Compound & Symmetry & Case & Method & Remark & Result & experiment \\
\hline
double perovskite Ba$_{2}$DySbO$_{6}$ & - & - & HSE06 & 4f levels left out & calculated band gap 5.61 eV & band gap 4.52 eV (UV-Vis reflectance) \\
ZnAlPS & R3m & - & r2SCAN+rVV10 & - & net magnetic moment 0.00 μB/atom & - \\
Ni$_{3}$In$_{2}$S$_{2}$ shandite & - & (0001) facet, ISPIN = 1 & r2SCAN & - & surface energy 0.59 J/m2 & - \\
tetragonal Cu$_{16}$B$_{15}$AsSe$_{32}$ & I$\bar{4}$, tetragonal & - & r2SCANh & - & density 5.67 g/cm³; energy above competing phases 37 meV/atom & - \\
hexagonal LuNi$_{5}$ & P6/mmm, hexagonal & - & r2SCAN & - & density 10.02 g/cm³; energy above competing phases -17 meV/atom; cohesive energy 4.87 eV/atom; states at Fermi level 0.72 per eV per atom & - \\
orthorhombic TiOsGe & Ima2, orthorhombic & (1 1 0) facet & r2SCAN & on the Ti2Os side of (110), next to Ti & barrier to splitting adsorbed H2O in r2SCAN 0.07 eV; transition-state energy for splitting H2O in r2SCAN -1.006 eV & - \\
tetragonal Ti$_{5}$AlPb$_{2}$ & I4/mcm, tetragonal & (0 0 1) facet & the study of adsorption in HSE06 (starting from r2SCAN's structures) & - & adsorption energy of H by HSE06 -1.04 eV & - \\
triclinic TiSn$_{15}$H$_{64}$ & P1, triclinic & - & r2SCAN & - & electronic permittivity by r2SCAN 2.81 & - \\
monoclinic Pt$_{8}$(SO$_{4}$)$_{7}$(SeO$_{4}$) & C2, monoclinic & - & HSE06 & - & net magnetic moment 0.00 μB/atom & - \\
orthorhombic WNiB & Pnma, orthorhombic & (2 1 0) facet & r2SCAN & - & adsorption energy of whole H2O in r2SCAN -1.04 eV & - \\
W2Ga5 & P4/mbm & - & r2SCAN & - & formation energy 0.04 eV/atom & - \\
tetragonal KNaPrNbO$_{5}$ & P4/nmm, tetragonal & - & r2SCAN & - & density 4.56 g/cm³; energy above competing phases -22 meV/atom & - \\
tetragonal AgMg$_{2}$InTe$_{4}$ & I$\bar{4}$2m, tetragonal & (0 0 1) facet, slab: large & the study of adsorption in HSE06 (starting from r2SCAN+rVV10's structures) & at this coverage & adsorption energy of H by HSE06 1.37 eV & - \\
CaGeSe2 & R-3m & - & r2SCAN+rVV10, without spin-orbit coupling, averaged at 300 K, over all directions & - & mean hole mass 0.51 mₑ & - \\
SmBi3O4Cl4 & P4mm & - & r2SCAN & - & hole self-trapping energy 0.236 eV; depth of the self-trapped hole's level 0.84 eV & - \\
Ca2MgCu2 & C2/c & - & r2SCAN & - & density 3.33 g/cm³; energy above competing phases 15 meV/atom; cohesive energy 2.84 eV/atom; states at Fermi level 0.53 per eV per atom & - \\